DFT results

r2SCAN gives SrCaSe2S2 (Pnc2) a transverse speed of sound in a polycrystal of 2.804 km/s and an elastic Debye temperature of 319.6 K.

HISS+SOC predicts that a (010) slab of In2AuCa (Cmcm) (d_slab = 10.8 Å) has a work function of 3.27 eV.

HSE06 gives B_i (q = 0) in NiPt6Mg5 (Immm) (36-site supercell) a density of states within about 0.4 eV of the Fermi level of 0.262 states/eV per atom.

HSE06 gives a (0001) slab of neptunium tribromide (P63/m) (d_slab = 4.4 Å) a largest spin moment on one atom of 3.767 μB.

SCAN+rVV10 gives AuCsClF2 (C2/m) (remark: doubtful: it includes the strain energy of another functional's geometry) a formation energy of -1.73 eV per atom.

r2SCAN+D3(BJ) gives a two-dimensional crystal of Bi2Se2Te (R3m) (2 ML) (remark: doubtful) an electron affinity of 4.42 eV.

r2SCAN predicts that Bi2Ni2TiMg (I-42d) has a volume of 19.0 Å³ per atom.

N12 predicts that strontium phosphide (P-3m1) has a calculated band gap of 0.59 eV.

r2SCAN predicts that a (11-20) slab of Zn2CuPdBa4 (P-6m2) (d_slab = 8.9 Å) has a work function of 2.47 eV.

r2SCAN predicts that Li2SiS3 (Cc) has a volume of 19.4 Å³ per atom.

HSE06 predicts that a (0001) slab of In3CuAg3 (P63/mmc) (d_slab = 11.2 Å) has a density of states within about 0.2 eV of the Fermi level of 0.330 states/eV per atom.

PBEsol predicts that LaZn2In (Pmma) has a density of states within about 0.4 eV of the Fermi level of 0.459 states/eV per atom.

HSE06 gives ScTa5Nb3 (Imm2) a density of states within about 0.4 eV of the Fermi level of 1.064 states/eV per atom and an energy of mixing from ScNb8 and ScTa8 in the I4/mmm structure of -7.557 meV/atom.

PBEsol gives V_S (q = 0) in NiTeS2 (R-3m) (28-site supercell) a density of states within about 0.4 eV of the Fermi level of 0.615 states/eV per atom.

MVS gives a (11-20) slab of ZnCuBa2 (R3m) (d_slab = 8.9 Å) a work function of 2.37 eV.

HSE06 gives a (11-20) slab of 2H-barium nickelate (d_slab = 8.4 Å) a calculated smallest direct gap of 2.770 eV.

PBEsol predicts that a (10-10) slab of iridium trifluoride (R-3c) (d_slab = 5.7 Å) has a surface energy of 1.38 J/m².

WC gives VInO3 (R3c) a magnetic moment of 0.40 μB per atom.

r2SCAN predicts that Pd_Sb (q = 0) in PdZr3Hf3Sb2 (P31m) (27-site supercell) has a mean outward shift of the defect site's first shell of neighbours of -0.046 Å and a largest shift of a host atom of 0.061 Å.

PBEsol gives zinc indium sulfide (P-42m) a static dielectric constant of 10.2.

Experimentally, H4NBr (P4/nmm) has a volume of 11.70 Å³/atom (diffraction). rev-vdW-DF2 predicts that tetragonal H4NBr has a volume of 11.0 Å³ per atom.

optB88-vdW predicts that Sb_Se (site 2 of 3) in W3TaS2Se6 (P-6m2) (16.7% Sb substitution) has a density of states within about 0.4 eV of the Fermi level of 0.378 states/eV per atom.

r2SCAN gives a (10-10) slab of CrTl2NaCl6 (P-3m1) (d_slab = 11.9 Å) an electron affinity of 4.07 eV.

PBEsol+D3 gives the (010) surface of SrCaAuZn (Amm2) (6.5 Å film) a density of states within about 0.2 eV of the Fermi level of 0.737 states/eV per atom.